Computed values

| Crystal | Space group | Theory | Volume [Å³ per atom] | experiment |
|---|---|---|---|---|
| ordered Ba0.5Sr0.5Hf0.5Zr0.5O3 | Pmmm | PBE+D3(BJ) | 14.5 | - |
| ordered AlS0.5Se0.5 | P-6m2 | LDA | 22.4 | - |
| InAlS3 | R3c | PET-OMat-S+D3(BJ) (machine-learned potential) | 19.2 | - |
| LiSr3AsO6 | R-3c | PBEsol | 12.9 | - |
| In2Ga3P5 | Cm | PBE | 22.9 | - |
| ordered Sn0.5Ge0.5S1.5Se0.5 | P1 | PET-MAD-S 1.6 (machine-learned potential) | 27.2 | - |
| zinc-blende SnC | - | LDA | 15.5 | - |
| PtTe2 | P-3m1 | AM05 | 24.8 | volume 24.43 Å³/atom (diffraction) |
| RbO3Cl | R3m | SevenNet-0 (machine-learned potential) | 19.5 | volume 17.51 Å³/atom (diffraction) |
| ordered TlGaTe0.5Se1.5 | Fmm2 | SevenNet-l3i5 (machine-learned potential) | 29.1 | - |
| BiSbSeTe2 | R3m | PBE+D3(BJ) | 30.5 | - |
| Y3Sc4N7 | C2/m | PET-OMAD-S (machine-learned potential) | 12.5 | - |
| cubic perovskite SrSnO3 | - | PET-OMat-S (machine-learned potential) | 13.9 | SrSnO3 (Pnma): volume 13.07 Å³/atom (diffraction) |
| Pt2Al3 | P-3m1 | MEAM (force field) | 16.2 | - |
| LiNbO3-type ZnSnO3 | R3c | rigid-ion Morse (force field) | 11.0 | - |
| Th2S3-type Ti2O3 | Pnma | MACE-MPA-0+D3(BJ) (machine-learned potential) | 8.9 | Ti2O3 (R-3c): volume 10.44 Å³/atom (diffraction) |
| AgSn2 | Fm-3m | PET-OMat-S (machine-learned potential) | 26.1 | - |
| ordered SnGe0.5Si0.5CN4 | Pm | PET-OMat-S+D3(BJ) (machine-learned potential) | 11.2 | - |
| L12 PdNi3 | - | MEAM (force field) | 12.1 | - |
| ordered Hf0.5Zr0.5Si0.5Ge0.5O4 | Pm | PBE | 11.6 | - |
| BiSbTe3 | P2/m | PET-OMat-S+D3(BJ) (machine-learned potential) | 33.0 | - |
| Li2Ga2AlSn | Cm | PBEsol | 19.2 | - |
| LiAg3 | Fm-3m | PBEsol | 16.2 | - |
| ordered PdSi0.75Ge0.25 | Pm | MACE-MPA-0 (machine-learned potential) | 15.1 | - |